With PBE+D3(BJ), we obtain for YNbSe4 in P-6m2 a V/N of 24 Å³/atom. With DFT (LDA), we obtain for hafnium zirconium nitride (HfZrN₂) in P4/mmm a V/N of 11 Å³/atom. Calculations on FeI2 in P-3m1 with rev-vdW-DF2 yield a V/N of 30 Å³/atom. With DFT (PBE), we obtain for MnP-type iron arsenide a V/N of 14 Å³/atom. Experiment gives FeAs (Pnma) a volume of 13.81 Å³/atom (diffraction). With DFT (PBEsol), we obtain for tantalum niobium nitride (TaNbN₂) in P6̄ (uniaxial strain ∥ [0001]: +1%) a V/N of 11 Å³/atom. With PBE+D3(BJ), we obtain for tungsten zirconium sulfide (W₂ZrS₆) in P3m1 a V/N of 18 Å³/atom. With PBE+D3(BJ), we obtain for B1 potassium bromide (4 GPa) a V/N of 30 Å³/atom. When KBr (Fm-3m) at ambient pressure is measured, the volume is 35.69 Å³/atom (diffraction). With PBE+U, we obtain for dysprosium gadolinium nickel carbide (DyGd₂Ni₇C₂) in P6₃/mmc a V/N of 13 Å³/atom. Calculations on YAlN2 in Pm with DFT (PBEsol) yield a V/N of 12 Å³/atom. Calculations on intermetallic Nd₂Zn₃Tl₃ in Pmmm (ε_biax = +1.6% in the (010) plane) with DFT (PBE) yield a V/N of 25 Å³/atom. Calculations on delafossite-type copper tantalum nitride (uniaxial strain ∥ [11̄00]: -2%) with DFT (PBE) yield a V/N of 12 Å³/atom. Experiment gives unstrained CuTaN2 (R-3m) a volume of 12.38 Å³/atom (293 K, diffraction). With DFT (LDA), we obtain for intermetallic WMo₂ in P3̄m1 a V/N of 15 Å³/atom. Calculations on tin zirconium titanium oxide (Sn₂ZrTiO₆) in R3m with MACE-MPA-0 (machine-learned potential) yield a V/N of 14 Å³/atom. With DFT (LDA), we obtain for hafnium niobium oxide (HfNbO₄) in P2₁/c a V/N of 12 Å³/atom. With MACE-MPA-0 (machine-learned potential), we obtain for Ga7AlN6Sb2 in Pm a V/N of 16 Å³/atom. Calculations on gallium aluminum arsenide (GaAlAs₂) in Cm with GFN1-xTB (tight binding) yield a V/N of 23 Å³/atom. Calculations on GaInAsSb in R3m (2 GPa) with PET-OMat-S (machine-learned potential) yield a V/N of 29 Å³/atom. With DFT (PBEsol), we obtain for β-quartz germanium dioxide (4 GPa) a V/N of 16 Å³/atom. As measured, GeO2 (P42/mnm) at ambient pressure has a volume of 9.26 Å³/atom (diffraction). With PET-MAD-S 1.6+D3(BJ) (machine-learned potential), we obtain for HfO₂ (hafnium oxide) in P4₂/nmc (ε_biax = -3.6% in the (001) plane) a V/N of 10 Å³/atom. When unstrained HfO2 (P21/c) is measured, the volume is 11.53 Å³/atom (diffraction). Calculations on aluminum scandium indium nitride (Al₂ScInN₄) in P2/m (uniaxial strain ∥ [001]: +2.4%) with DFT (PBEsol) yield a V/N of 10 Å³/atom. Calculations on CoNi3Al4 in R-3m (+1.5% biaxial strain in the (0001) plane) with CHGNet 0.3.0 (machine-learned potential) yield a V/N of 12 Å³/atom. Calculations on h-boron nitride in P6₃/mmc (uniaxial strain ∥ [0001]: +1%) with rev-vdW-DF2 yield a V/N of 9 Å³/atom. When unstrained BN (P63/mmc) is measured, the volume is 9.04 Å³/atom (diffraction). With DFT (PBEsol), we obtain for Al₈C₃Sn₃ in C2/m (5 GPa) a V/N of 16 Å³/atom. With DFT (PBEsol), we obtain for silver gold sulfide (AgAuS) in Cmcm (ε_biax = +0.75% in the (001) plane) a V/N of 20 Å³/atom. With DFT (LDA), we obtain for Cr2Nb2C3Si in P3m1 (-0.5% biaxial strain in the (0001) plane) a V/N of 11 Å³/atom. Calculations on cadmium zinc selenide (CdZn₂Se₃) in Cm (atomic ordering with Imm2 symmetry) with Stillinger-Weber (force field) yield a V/N of 24 Å³/atom. Calculations on zincblende tantalum carbide with PET-OMat-S (machine-learned potential) yield a V/N of 14 Å³/atom. When TaC (Fm-3m) is measured, the volume is 11.04 Å³/atom (diffraction). With PBEsol+D3(BJ)+SOC, we obtain for Al₄TeSeS₂ in P3m1 (6 GPa) a V/N of 21 Å³/atom. Calculations on double perovskite Ba2ScNbO6 in Fm-3m with SevenNet-0 (machine-learned potential) yield a V/N of 14 Å³/atom. Calculations on PHF₂ in P2₁2₁2₁ (ε_biax = -1.5% in the (001) plane) with r2SCAN+D3(BJ) yield a V/N of 12 Å³/atom. Calculations on ZnSnO₃ (zinc metastannate) in R3m (ε_biax = +2.4% in the (0001) plane) with rev-vdW-DF2 yield a V/N of 12 Å³/atom. With PET-OMat-S (machine-learned potential), we obtain for yttrium copper oxide (Y₂CuO₄) in I4/mmm a V/N of 13 Å³/atom.